Computed values

DFT-LDA run on Cu₂SrSiTe₄ [I222] finished: ΔEf = -0.38 eV/atom
r2SCAN meta-GGA run on Ta₃TiSi₂C₆ [P3m1] finished: electronic DOS in a window of about ±0.4 eV centered on the Fermi energy = 0.237 states/eV per atom
HSE06 hybrid DFT run on Zr₆C [P3̄1m] finished: electronic DOS in a window of about ±0.2 eV centered on the Fermi energy = 0.492 states/eV per atom
optB88-vdW run on r-BN, under 6 GPa pressure finished: me* = 0.47 m₀
HSE06 hybrid DFT run on CuTiF6 [Immm], on the lattice of CuZrF6 finished: maximum spin magnetic moment on a single atom = 0.906 Bohr magnetons
DFT (PBEsol) run on Na2Li2MoO4 [C2/m] finished: ΔEf = -1.77 eV/atom
r2SCAN meta-GGA run on Cr₂MoGe [Ama2], -3% (010) biaxial strain, out-of-plane dimension fixed finished: avg. NN distance rNN = 2.347 Å, shortest center-to-vertex distance in the Mo coordination polyhedron = 2.306 Å, distance from Mo to its farthest first-shell neighbor = 2.870 Å
MACE-MPA-0 (machine-learned potential) run on Au₃V [Pm3̄m] finished: polycrystalline P-wave velocity = 3.221 km/s, speed of sound (shear waves, polycrystal) = 1.344 km/s, elastic Debye temperature θD = 173.9 K
SCAN+rVV10 run on GaNi₂Y [P6₃/mmc] finished: electronic DOS in a window of about ±0.2 eV centered on the Fermi energy = 0.555 states/eV per atom
DFT (PBEsol) run on willemite-II Si3N4 [I-43d], +1.5% biaxial strain in the (001) plane finished: calculated bandgap energy = 3.80 eV [lab value: unstrained Si3N4 (amorphous): band gap 5.0 eV (stoichiometric)]
r2SCAN meta-GGA run on In₄AuAgYb₂ [Amm2], -3% [010] uniaxial strain finished: E(ε) − E(0) = 4.002 meV atom⁻¹, uniaxial stress σ (positive in tension) = -1.680 GPa
r2SCANh run on VTa₂O₆ [P4₂/mnm], under biaxial strain of +1% in the (001) plane (remark: not the ground state) finished: calculated bandgap energy = 1.14 eV
vdW-DF-cx run on Pb₂TeSe [Ima2], lattice parameters set to In₂TeSe values finished: electronic DOS in a window of about ±0.4 eV centered on the Fermi energy = 0.340 states/eV per atom
HSE06 hybrid DFT run on MnHgMg₂Te₄ [P3m1] (remark: not the ground state) finished: atomic volume = 33.9 Å³ per atom
HSE06 hybrid DFT run on AuSbTe [C2/m] finished: electronic DOS in a window of about ±0.2 eV centered on the Fermi energy = 0.200 states/eV per atom
r2SCAN+rVV10 run on Al₃RuNi [Cmcm] finished: ΔEf = -0.58 eV/atom
DFT (PBEsol) run on SbGaO₂S [P4mm] finished: incompressibility = 107 GPa
PET-OMat-S (machine-learned potential) run on Ni₃Hf₃Ge₂Si [P6̄2m] finished: atomic volume = 15.2 Å³ per atom
HSE06 hybrid DFT run on ZrSc₂Cd [P4/mmm] (remark: doubtful: it includes the strain energy of another functional's geometry) finished: ΔEf = -0.19 eV/atom
HSE06 hybrid DFT run on In8AlGaAs10 [Cm] finished: calculated bandgap energy = 0.65 eV
optB88-vdW run on C₈H₆N₂S₆ [P2₁/c], under 1.5 GPa pressure finished: hole conductivity effective mass (directional harmonic mean) = 0.952 m₀
DFT-LDA run on GeO [Cmce] finished: calculated bandgap energy = 1.50 eV
PBEsol+DMFT run on Co₅MoWNb [Amm2] finished: largest long-lived d-shell local moment in the paramagnetic state = 0.320 Bohr magnetons, instantaneous d-shell moment (maximum over sites) = 1.758 Bohr magnetons, ratio of the quasiparticle effective mass to the band mass = 1.440
DFT-LDA run on Ir₂Mo₃ [P4/mmm] finished: electronic DOS in a window of about ±0.2 eV centered on the Fermi energy = 0.546 states/eV per atom
BLYP run on V₂MgO₄ [I4₁/amd], under 5 GPa pressure finished: maximum spin magnetic moment on a single atom = 1.536 Bohr magnetons [lab value: V2MgO4 (I41/amd) at ambient pressure: ordered moment 0.7 μB (for V, neutron diffraction)]
r2SCAN meta-GGA run on TiZn₂Ag₄GeSe₈ [C2] finished: hole conductivity effective mass (directional harmonic mean) = 1.008 m₀
HISS run on HgTe [P6₃/mmc], under 0.5 GPa pressure (remark: doubtful: it relaxed to a cell whose proportions differ from the given one's by over 8%) finished: calculated bandgap energy = 0.00 eV [lab value: HgTe (zincblende, F-43m) at ambient pressure: band gap 0.0 eV (298 K, zero-gap, direct)]
r2SCAN meta-GGA run on Zr₈SiC₃ [R3̄m], lattice parameters set to Ti₈SiC₃ values finished: electronic DOS in a window of about ±0.4 eV centered on the Fermi energy = 0.508 states/eV per atom
PET-OMAD-S (machine-learned potential) run on epsilon-FeSi [P2₁3] finished: polycrystalline P-wave velocity = 7.667 km/s, speed of sound (shear waves, polycrystal) = 4.424 km/s, elastic Debye temperature θD = 664.4 K [lab value: Debye temperature 515 K (calorimetric)]
r2SCAN+SOC run on CoScC [P4₂/mmc], ferromagnetic finished: calculated bandgap energy = 0.00 eV
HISS run on La₅Si₂O₁₂ [C2/m] finished: calculated bandgap energy = 0.00 eV
DFT (PBEsol) run on CeAg₂N₂ [P3̄m1] finished: ΔEf = -0.30 eV/atom